Calculated properties

the HfNiSi$_{2}$ (100) surface (Pmn2$_{1}$) (3.8 Å thick film) was studied in DFT-r2SCAN, where its computed bandgap equals 0.00 eV. Ag$_{3}$CuOS (R3m) was studied in PBE+U, where its computed bandgap equals 0.71 eV. InGaS2 (R3m) was studied in HSE06@PBE, where its computed bandgap equals 1.64 eV. Within HSE06@PBE, the (010) surface of SnGe2C3 (Imm2) (15.0 Å film, hydrogen-capped) is found to have a computed bandgap of 2.44 eV. Within PBE+SOC, the (111) facet of gold (Au) (9.4 Å thick film) is found to have a computed bandgap of 0.00 eV. Experiment gives bulk Au (Fm-3m) a band gap of 0 eV (a metal, no gap). Within DFT-PBEsol, the AsIn$_{2}$P (11$\bar{2}$0) surface (R3m) (10.6 Å thick film) is found to have a computed bandgap of 0.86 eV. Within DFT-PBE, the PtSiZr (110) surface (F$\bar{4}$3m) (10.8 Å thick film) (remark: doubtful: the gap is so narrow that the bands may be crossed or inverted) is found to have a computed bandgap of 0.14 eV. awaruite (FeNi$_{3}$) was studied in DFT-r2SCAN, where its computed bandgap equals 0.00 eV. InGa2Al2As4P (Cm) was studied in HSE06@PBE, where its computed bandgap equals 1.44 eV. Within DFT-PBE, the Fe$_{6}$Mn (001) surface (C2/m) (5.6 Å thick film) is found to have a computed bandgap of 0.00 eV. CSi$_{5}$Sn$_{2}$ (Cm) was studied in DFT-PBE, where its computed bandgap equals 0.00 eV. Within HSE06@PBE, tetragonal silver indium sulfide is found to have a computed bandgap of 1.43 eV. In the lab, it shows a band gap of 1.87 eV (300 K). A two-dimensional (2D) nanosheet of germanium selenide (GeSe) was studied in WC, where its computed bandgap equals 1.10 eV. Within DFT (LDA), the AlB2-type magnesium diboride (11$\bar{2}$0) surface (P6/mmm) (6.1 Å thick film) is found to have a computed bandgap of 0.00 eV. As measured, bulk MgB2 (P6/mmm) has a band gap of 0 eV (a metal, no gap). the NbP$_{2}$Ta (100) surface (Imm2) (6.7 Å thick film) was studied in DFT-r2SCAN, where its computed bandgap equals 0.00 eV. The (110) surface of ScYN2 (P4/mmm) (14.1 Å film) was studied in DFT-PBEsol, where its computed bandgap equals 0.00 eV. Within DFT-PBE, ScVAl2 (Pmmm) is found to have a computed bandgap of 0.00 eV. Within DFT-PBEsol, a slab cut parallel to the (110) plane of FePt (approximately 8 Å thick, with Co on the outermost Fe sites) is found to have a computed bandgap of 0.00 eV. Within DFT-PBE, the C$_{3}$Ge$_{2}$Si$_{4}$Sn (11$\bar{2}$0) surface (R3m) (7.0 Å thick film) is found to have a computed bandgap of 0.00 eV. The (110) surface of HgTe (F-43m) (14.0 Å film) was studied in HSEsol, where its computed bandgap equals 0.82 eV. Measurements on bulk HgTe (F-43m) find a band gap of 0.0 eV (300 K). the GeNiPtSi (010) surface (P2$_{1}$/m) (3.5 Å thick film) was studied in DFT-PBE, where its computed bandgap equals 0.00 eV. Within HSE06@PBE, the (110) surface of Lu2Si2O7 (C2/m) (5.3 Å film) is found to have a computed bandgap of 5.34 eV. As measured, bulk Lu2Si2O7 (C2/m) has an optical gap of 7.15 eV (10 K, exciton peak in synchrotron VUV luminescence excitation). Within DFT-PBE, SiGe3 (Cc) is found to have a computed bandgap of 0.00 eV. AsGa$_{6}$P$_{3}$Sb$_{2}$ (P1) was studied in DFT-PBEsol, where its computed bandgap equals 0.50 eV.